Calculated properties

| crystal | symmetry | case | method | remark | volume [Å³/atom] | observed |
|---|---|---|---|---|---|---|
| β-hafnium | - | - | rev-vdW-DF2 | - | 21.9 | Hf (P63/mmc): volume 22.35 Å³/atom (diffraction) |
| Sc6SnTe4S | C2/m, #12 | - | LDA | - | 22.5 | - |
| C2H6Zn | P21/c, #14 | - | CHGNet 0.3.0+D3(BJ) (machine-learned potential) | - | 8.9 | volume 10.61 Å³/atom (150 K, diffraction) |
| NbWB2 | Amm2, #38 | - | PET-OMat-S (machine-learned potential) | - | 11.0 | - |
| GaBiS | C2/m, #12 | -0.5% biaxial strain in the (100) plane | HSE06+D3 | - | 27.6 | - |
| KMnBiCl6 | P312, #149 | spins alternating (10-10) planes | r2SCAN | - | 30.3 | - |
| Ti3SbO2 | P-3m1 | at 9 GPa | PET-OMat-S (machine-learned potential) | - | 12.4 | - |
| CrAu5 | Pm, #6 | - | HSE06 | - | 17.4 | - |
| BAsH5Br | Cmc21 | - | HSE06+D3 | - | 15.4 | - |
| Ga2Sb4P5As | P3m1, #156 | - | r2SCAN | doubtful: it relaxed to a cell whose proportions differ from the given one's by over 8% | 30.2 | - |
| In4GaAs5 | I-4 | - | r2SCAN | - | 27.3 | - |
| Ca6SO2I6 | P-31m | - | r2SCAN+D3(BJ) | - | 28.6 | - |
| Ti8Co4SnSb3 | Cm, #8 | - | PET-OMat-S (machine-learned potential) | - | 17.2 | - |
| Y4Ir7Pb6 | Im-3m | -0.5% uniaxial strain along [001] | HSE06 | - | 20.2 | - |
| HfCoSi | Pnma, #62 | -2% biaxial strain in the (010) plane | r2SCAN | - | 13.8 | - |
| MgSn2As2 | Cmc21 | +1% uniaxial strain along [100] | PET-OMat-S+D3(BJ) (machine-learned potential) | - | 23.8 | - |
| MgLi2SnS4 | I-42m, #121 | - | r2SCAN | - | 22.0 | - |
| Na2Rb2TeSe | Imma, #74 | - | MACE-MPA-0 (machine-learned potential) | - | 38.6 | - |
| InZnVF6 | P312, #149 | no spin | LDA | - | 14.5 | - |
| TiNiSi-type MnCoSi | - | -2% uniaxial strain along [010] | r2SCAN | - | 11.9 | unstrained MnCoSi (Pnma): volume 12.27 Å³/atom (diffraction) |
| Hg2Cd6S7Se | P3m1 | - | r2SCAN | - | 26.1 | - |
| carbon disulfide | Pa-3, #205 | - | rVV10 | - | 25.6 | - |
| Ti5Ta | P-62m, #189 | +2.4% uniaxial strain along [0001] | PBEsol | - | 17.0 | - |
| MnCo2InN | P4/mmm, #123 | -1.6% uniaxial strain along [001] | PBEsol | - | 11.1 | - |